First-principles data

1. Fr2KMnO4 (P21/m, #11): r²SCAN+U cell volume per atom 22.2 A^3/atom
2. titanium disulfide (Pnnm, #58): PBE cell volume per atom 19.2 A^3/atom; vs measured: TiS2 (C2/m): volume 39.12 Å³/atom (diffraction)